Calculated properties

Formula & Symmetry & System & Method & Remark & Result & lab value \\
\hline
TlGaSeTe & Fmmm & - & DFT-LDA & - & average volume per atom 27.1 Å³/atom & - \\
monoclinic WCrB$_8$ & No. 12 & +1.6% biaxial strain in the (010) plane & GGA-PBEsol & - & a 7.559 Å; cell parameter along the b axis 2.884 Å; cell length c 7.525 Å; mass density 6.599 g/cm3; average distance from each atom to its closest neighbor 1.859 Å; shortest bond length from B to its first coordination sphere 1.767 Å & - \\
trigonal Ir$_3$Co$_7$ & No. 156 & at 10 GPa & rev-vdW-DF2 & - & electronic DOS in a window of about ±0.2 eV centered on the Fermi energy 1.059 states/eV per atom; spin polarization near E$_F$ -18.10 %; largest local magnetic moment (spin contribution) 1.613 μB & - \\
tetragonal Hf$_2$ZrTiO$_8$ & No. 111 & +1.5% biaxial strain in the (001) plane & GGA-PBEsol & - & lowest zone-center optical phonon frequency (negative if imaginary) 100.2 1/cm & - \\
Nb3AlC2 & P63/mmc & -1.5% uniaxial strain along [0001] & MACE-MPA-0 (machine-learned potential) & - & average volume per atom 13.6 Å³/atom & - \\
orthorhombic CuCoPtNi & No. 47 & - & DFT-LDA & - & average volume per atom 11.6 Å³/atom & - \\
cubic SiO$_2$ & No. 227 & - & r²SCAN & - & electron effective mass 0.60 m_0 & SiO2 (amorphous): electron mass 0.5 m_e (film, tunnelling effective mass, thermally grown thin oxide, Fowler-Nordheim tunnelling) \\
β-HgS & F-43m & on the lattice of CdS & GGA-PBE & - & bulk elastic modulus 59 GPa & unstrained HgS (phase not stated): bulk modulus 68.6 GPa \\
HfTi3O8 & C2/m & -1% biaxial strain in the (100) plane & GGA-PBEsol & doubtful & electron effective mass 0.90 m_0 & - \\
Ti4S7Se & R3m & - & PET-OMAD-S (machine-learned potential) & - & average volume per atom 18.8 Å³/atom & - \\
orthorhombic HgIn$_2$Te$_4$ & No. 40 & - & GGA-PBEsol & doubtful: the gap is so narrow that the bands may be crossed or inverted & calculated E$_g$ 0.11 eV & HgIn2Te4 (defect chalcopyrite (uncertain), I-4): band gap 0.86 eV (298 K) \\
orthorhombic HfTa & No. 65 & - & GGA-PBEsol & - & total DOS at the Fermi energy 1.655 states/eV per atom; mean Fermi velocity ⟨v$_F$⟩ 4.201 10⁵ m/s; G$_H$ 37.50 GPa; Hill Young's modulus E$_H$ 103.9 GPa; Poisson's ratio (Hill) 0.385; longitudinal acoustic velocity (polycrystalline average) 3.595 km s⁻¹ & - \\
monoclinic Pb$_4$GeSe$_3$Te$_2$ & No. 8 & - & PET-OMAD-S (machine-learned potential) & without LO-TO splitting & highest Γ-point phonon frequency 169 1/cm & - \\
InGa2AlSb4 & R3m & - & MACE-MPA-0 (machine-learned potential) & - & average volume per atom 31.3 Å³/atom & - \\
trigonal FeNi$_3$Si$_2$ & No. 164 & - & GGA-PBEsol & - & electronic DOS in a window of about ±0.2 eV centered on the Fermi energy 0.584 states/eV per atom; spin polarization near E$_F$ -10.12 %; largest local magnetic moment (spin contribution) 0.897 μB & - \\
rutile SnO$_2$ & No. 136 & +2% biaxial strain in the (001) plane, other dimensions held & MACE-MPA-0 (machine-learned potential) & - & lowest zone-center optical phonon frequency (negative if imaginary) 133.5 1/cm & - \\
tetragonal Ta$_2$Se$_5$ & No. 139 & - & GGA-PBE & - & average volume per atom 40.0 Å³/atom & - \\
monoclinic Si$_2$Ge$_2$C & No. 8 & - & PET-OMAD-S (machine-learned potential) & - & Debye temperature Θ$_D$ from the average sound velocity 509.5 K & - \\
MnZnSe2 & P3m1 & - & GGA-PBE & - & largest local magnetic moment (spin contribution) 4.240 μB & - \\
monoclinic Si$_6$C$_5$Ge & No. 8 & +1.6% uniaxial strain along [001] & GGA-PBEsol & - & average volume per atom 11.7 Å³/atom & - \\
tetragonal TaO$_2$F & No. 123 & -0.75% uniaxial strain along [110] & SCAN & - & calculated E$_g$ 1.89 eV & unstrained TaO2F (perovskite-type with empty A site, Pm-3m): band gap 4.1 eV (powder, diffuse reflectance) \\
tetragonal In$_2$AlN$_3$ & No. 119 & - & GGA-PBE & - & mass density 5.882 g/cm3; average distance from each atom to its closest neighbor 2.056 Å; a 3.402 Å; cell length c 14.57 Å; ⟨d⟩ from the In site to its 4 NNs 2.168 Å & - \\
cubic Mn$_2$O$_3$ & - & +1.5% uniaxial strain along [001], other dimensions held & PBE+U & - & largest local magnetic moment (spin contribution) 4.014 μB & unstrained Mn2O3 (Pbca): ordered moment 3.5 μB (for Mn, 2 K, neutron powder diffraction) \\
Cu & - & +3% uniaxial strain along [111] & EAM (force field) & - & strain energy E$_s$ 6.828 meV/atom; uniaxial stress σ (positive in tension) 6.238 GPa & - \\